DFT results

r²SCAN0 predicts that BiMg2VO6 in Pnma has a lattice parameter a of 12.202 angstrom, a lattice parameter b of 5.409 angstrom and a unit-cell parameter c of 7.856 angstrom.

DFT-PBEsol gives C15 Fe2Lu in No. 227 a lattice parameter a of 7.004 angstrom. In the lab, Fe2Lu (Fd-3m) shows a = 7.218 Å (MgCu2 type).

PBE+D3 gives orthorhombic chromium monoboride a lattice parameter a of 2.896 angstrom, a lattice parameter b of 7.774 angstrom and a unit-cell parameter c of 2.890 angstrom. Experimentally, CrB (Cmcm) has a = 2.96, b = 7.81, c = 2.94 Å (diffraction, on the paper's own axes).

revTPSS predicts that C15 Co2Zr in No. 227 has a lattice parameter a of 6.810 angstrom. In experiments on it, a = 6.953 Å (C15).

r²SCAN-L gives 1T-titanium disulfide a lattice parameter a of 3.420 angstrom and a unit-cell parameter c of 5.935 angstrom. Experiment gives TiS2 (P-3m1) a = 3.41, c = 5.702 Å (298 K, powder X-ray diffraction).

SCAN predicts that zincblende aluminum nitride has a lattice parameter a of 4.361 angstrom. When it is measured, a = 4.38 Å (zincblende, metastable polytype).

B3LYP predicts that IrSn2 in Fm-3m has a lattice parameter a of 6.447 angstrom. Measurements on it find a = 6.338 Å (fluorite type).

DFT-PBEsol predicts that jeppeite (potassium hexatitanate) has a lattice parameter a of 15.560 angstrom, a lattice parameter b of 3.781 angstrom, a unit-cell parameter c of 9.104 angstrom and a ∠(a, c) of 99.73 °.

LAK predicts that hexagonal perovskite Nb4Ba5O15 has a lattice parameter a of 5.868 angstrom and a unit-cell parameter c of 11.927 angstrom. In experiments on it, a = 5.795, c = 11.788 Å (293 K, powder X-ray diffraction).

MS2 gives SnBa2CsS4Cl in No. 14 a lattice parameter a of 10.034 angstrom, a lattice parameter b of 8.906 angstrom, a unit-cell parameter c of 12.662 angstrom and a ∠(a, c) of 90.95 °.

DFT-PBEsol predicts that rocksalt tin telluride has a lattice parameter a of 6.284 angstrom. Experimentally, it has a = 6.313 Å (300 K).

vdW-DF2 gives A15 V3Si in Pm-3n a lattice parameter a of 4.771 angstrom. Experimentally, V3Si (Pm-3n) has a = 4.712 Å.

BEEF-vdW predicts that cesium-I has a lattice parameter a of 6.261 angstrom. In experiments on Cs (Im-3m), a = 6.05 Å (bcc).

DFT-r2SCAN predicts that ZnNd2BaO5 in No. 140 has a lattice parameter a of 6.771 angstrom and a unit-cell parameter c of 11.561 angstrom. Experimentally, ZnNd2BaO5 (I4/mcm) has a = 6.76, c = 11.546 Å (tetragonal, x-ray powder Rietveld refinement).

DFT-PBEsol gives δ-Ni3Nb a lattice parameter a of 4.198 angstrom, a lattice parameter b of 5.049 angstrom and a unit-cell parameter c of 4.497 angstrom. Experimentally, it has a = 4.25, b = 5.11, c = 4.54 Å (diffraction, on the paper's own axes).

DFT-PBEsol predicts that AlB2-type thorium disilicide has a lattice parameter a of 4.092 angstrom and a unit-cell parameter c of 4.119 angstrom. Experiment gives ThSi2 (P6/mmm) a = 4.136, c = 4.126 Å (AlB2 type, low-temperature form).

DFT-PBE predicts that rutile tin dioxide has a lattice parameter a of 4.828 angstrom and a unit-cell parameter c of 3.238 angstrom. As measured, it has a = 4.74, c = 3.19 Å (rutile).

HSE06+D3 predicts that tricalcium tungstate in No. 14 has a lattice parameter a of 5.477 angstrom, a lattice parameter b of 5.760 angstrom, a unit-cell parameter c of 9.601 angstrom and a ∠(a, c) of 124.50 °. Measurements on Ca3WO6 (P21/c) find a = 5.54, b = 5.79 Å (powder XRD, on the paper's own axes).

revPBE gives Cu3Bi6S10I in No. 62 a lattice parameter a of 18.015 angstrom, a lattice parameter b of 4.069 angstrom and a unit-cell parameter c of 27.975 angstrom. Experiment gives Cu3Bi6S10I (Pnma) a = 17.476, b = 4.008, c = 27.391 Å (296 K, diffraction, on the paper's own axes).

rev-vdW-DF2 gives iron(II) iodide in No. 164 a lattice parameter a of 3.963 angstrom and a unit-cell parameter c of 6.647 angstrom. When it is measured, a = 4.04, c = 6.74 Å (CdI2 type).

PBE0 gives RbPSe6 in No. 29 a lattice parameter a of 12.184 angstrom, a lattice parameter b of 7.082 angstrom and a unit-cell parameter c of 11.771 angstrom. As measured, it has a = 11.776, b = 6.858, c = 11.46 Å (293 K, diffraction, on the paper's own axes).

PBE+D3 predicts that Li2SiO3 in Cmc21 has a lattice parameter a of 9.327 angstrom, a lattice parameter b of 5.349 angstrom and a unit-cell parameter c of 4.667 angstrom. When Li2SiO3 (Cmc21) is measured, a = 9.36, b = 5.395, c = 4.675 Å (diffraction, on the paper's own axes).

RPBE gives Au3Hf in No. 59 a lattice parameter a of 4.898 angstrom, a lattice parameter b of 6.161 angstrom and a unit-cell parameter c of 4.992 angstrom.

r²SCANh gives GdC2 in I4/mmm a lattice parameter a of 3.728 angstrom and a unit-cell parameter c of 6.257 angstrom. In experiments on it, a = 3.718, c = 6.275 Å (α, tetragonal CaC2 type).